1. MnAu2Ga (space group Fm-3m): rSCAN (remark: doubtful: it includes the strain energy of another functional's geometry) ΔE_f -0.23 eV atom⁻¹
2. Mg6Cd2Zn4Te3Se9 (space group Pm): DFT-PBEsol ΔE_f -0.79 eV atom⁻¹
3. HfZr3Co4Pd4In4 (space group P-43m): mBEEF (remark: doubtful: it includes the strain energy of another functional's geometry) ΔE_f -0.64 eV atom⁻¹
4. CBr3F3Ge (space group C2/m): r2SCAN+D3(BJ)-ATM ΔE_f -1.28 eV atom⁻¹
5. Cs3SeO4F (space group I4/mcm): SCAN (remark: doubtful: it includes the strain energy of another functional's geometry) ΔE_f -1.91 eV atom⁻¹
6. Ga2AlB2P5 (space group R3m): PET-OMAD-S (machine-learned potential) ΔE_f -0.22 eV atom⁻¹
7. Y2Ni3MnGe4 (space group P-4m2): DFT-PBEsol ΔE_f -0.68 eV atom⁻¹
8. CrSe (space group P63/mmc): MS0 ΔE_f -0.47 eV atom⁻¹
9. ordered Hf0.5Zr0.5Zn2 (space group Immm): DFT (LDA) (remark: doubtful: it includes the strain energy of another functional's geometry) ΔE_f -0.29 eV atom⁻¹
10. SnMo3S7Te (space group P3m1): rev-vdW-DF2 ΔE_f -0.65 eV atom⁻¹
11. La4Au3Ge (space group Pmm2): DFT (r2SCAN) ΔE_f -0.89 eV atom⁻¹
12. Hf3FeCu (space group Fmmm): SOGGA (remark: doubtful: it includes the strain energy of another functional's geometry) ΔE_f -0.13 eV atom⁻¹
13. hexagonal SrNiO3 (space group P63/mmc): DFT (r2SCAN) ΔE_f -1.94 eV atom⁻¹
14. C6Cl2N2S4 (space group P21/c): HSE06+D3(BJ) (remark: doubtful: it includes the strain energy of another functional's geometry) ΔE_f 0.14 eV atom⁻¹
15. NbZrSe2Te2 (space group C2/m): HSE06+D3(BJ) ΔE_f -0.97 eV atom⁻¹
16. HfWSi (space group P-62m): DFT-PBEsol ΔE_f -0.57 eV atom⁻¹
17. Y6ScGaN8 (space group P2/m): PET-OMAD-S (machine-learned potential) ΔE_f -1.63 eV atom⁻¹
18. GdOH (space group R-3m): DFT (r2SCAN) ΔE_f -2.42 eV atom⁻¹
19. Pt2Al (space group P63/mmc): DFT (LDA) ΔE_f -0.83 eV atom⁻¹ [measured: Pt2Al (Pmma): formation enthalpy -264 kJ/mol, or -0.9121 eV/atom (quoted from the de Boer 1988 and Pretorius 1991 compilations)]
20. α-UB2C: DFT-PBEsol ΔE_f -0.40 eV atom⁻¹
21. AgSc2CSn (space group P4/mmm): hybrid DFT (HSE06) (remark: doubtful: it includes the strain energy of another functional's geometry) ΔE_f -0.39 eV atom⁻¹
22. CrMoO6 (space group P4/mmm): DFT-PBEsol ΔE_f -1.60 eV atom⁻¹
23. Ir2Pt3Cu2 (space group R3m): rMS-RPBEl (remark: doubtful: it includes the strain energy of another functional's geometry) ΔE_f 0.04 eV atom⁻¹
24. Zr3TiSb4 (space group P-3m1): MACE-MPA-0 (machine-learned potential) ΔE_f -0.60 eV atom⁻¹
25. CsK2AsO4 (space group I-42m): MACE-MPA-0+D3(BJ) (machine-learned potential) ΔE_f -1.89 eV atom⁻¹
26. AuCu2Ag (space group I-4m2): BEEF-vdW ΔE_f 0.02 eV atom⁻¹
27. Zr7Te (space group Fm-3m): hybrid DFT (HSE06) (remark: doubtful: it includes the strain energy of another functional's geometry) ΔE_f -0.17 eV atom⁻¹
28. Ru10CuPd (space group P-6m2): MACE-MPA-0 (machine-learned potential) ΔE_f 0.09 eV atom⁻¹
29. Ca2P2O7 (space group C2/m): DFT-PBEsol ΔE_f -2.83 eV atom⁻¹ [measured: Ca2P2O7 (tetragonal, P41): formation enthalpy -3333 kJ/mol]
30. Sr2In6Cd (space group P-3m1): r2SCAN+rVV10+SOC ΔE_f -0.42 eV atom⁻¹
31. InBP2 (space group P-4m2): MACE-MPA-0 (machine-learned potential) ΔE_f 0.04 eV atom⁻¹
32. Bi2AsTe (space group R-3m): optB86b-vdW (remark: doubtful: it includes the strain energy of another functional's geometry) ΔE_f -0.05 eV atom⁻¹